When the monoclinic CsPaO₃(001) surface (space group C2/m) is calculated with r2SCAN+rVV10, the ionization potential (IP) is 4.18 eV.

We ran DFT-r2SCAN on orthorhombic BaAlO(BO₃) (space group Cccm) and found that its magnetic moment is 0.00 μB per atom.

We ran DFT-r2SCAN on Rb2PtH6 (space group Fm-3m) and found that its ion-clamped dielectric constant (r²SCAN) is 2.61.

We ran Band-to-band tunnelling model with HSE06 gap and PBE momentum matrix elements on 3C-GaInN₂ (20 µm thick, doping 2e15 cm⁻³) and found that its log10(J_tunnel) at VBR is -10.5 A/cm².

When trigonal PbCdTeO₆ (space group P312) is calculated with r2SCAN+rVV10, the atomic volume is 13.3 Å3/atom.

When zircon-type ZrSiO₄ (gap: HSE06, wavelength: 193, thickness: 500) is calculated with r2SCAN with independent particles and HSE06's gap, where absorption reaches 1 per μm (remark: by direct transitions alone, 0.32 eV above the indirect gap), the photon energy at which the absorption coefficient reaches 1 μm⁻¹ is 6.77 eV.

When the chalcostibite-type CuSbSe₂(001) surface is calculated with DFT-PBE, the ionization potential (IP) is 5.27 eV. Experiment gives CuSbSe2 (Pnma) an ionisation energy of 4.88 eV (hydrazine solution-processed film).

We ran DFT-r2SCAN on orthorhombic KP₄N₇ (space group Pmn2₁) and found that its shear modulus is 94 GPa and its Young's modulus is 223 GPa.

When the trigonal Li₂ThN₂(0001) surface (space group P3̄m1) is calculated with DFT-r2SCAN, the ionization potential (IP) is 2.65 eV.

We ran r2SCAN+rVV10 on cubic LuRu (space group Pm3̄m) and found that its atomic volume is 17.9 Å3/atom. In experiments on it, the volume is 18.45 Å³/atom (diffraction).

When the tetragonal NiRhIr₂(110) surface (space group I4̄m2) is calculated with RPBE, the E_ads(N) from RPBE is -0.12 eV, the E_ads(O) from RPBE is 0.22 eV and the ΔE_N* − ΔE_O* (RPBE) is -0.35 eV.

We ran HSE06+D3 on Cu2CdSnTe4 (space group I-42m) and found that its calculated Eg^dir is 0.89 eV, its ρ is 6.25 g/cm^3 and its energy above the lowest-energy combination of other phases is -1 meV/atom. In the lab, it shows a density of 6.1318 g/cm³ (tetragonal, calculated from lattice parameters, X-ray diffraction).

When tetragonal NpRh₂Si₂ (space group I4/mmm) is calculated with DFT-r2SCAN, the magnetic moment is 0.00 μB per atom.

We ran DFT-r2SCAN on orthorhombic BaMg₂Cu₃ (space group Cmmm) and found that its calculated energy gap is 0.00 eV.

When Zr5Ge3 (space group P63/mcm) is calculated with DFT-r2SCAN, the ρ is 7.04 g/cm^3, the energy above the lowest-energy combination of other phases is -12 meV/atom, the cohesion energy is 5.89 eV per atom and the D(EF) is 0.42 per eV per atom. In the lab, it shows a density of 7.29 g/cm³ (Mn5Si3 type, x-ray density).

When BaAmO2 (space group R-3m) is calculated with DFT-r2SCAN, the ρ is 9.38 g/cm^3, the cohesion energy is 5.26 eV per atom and the D(EF) is 0.674 per eV per atom.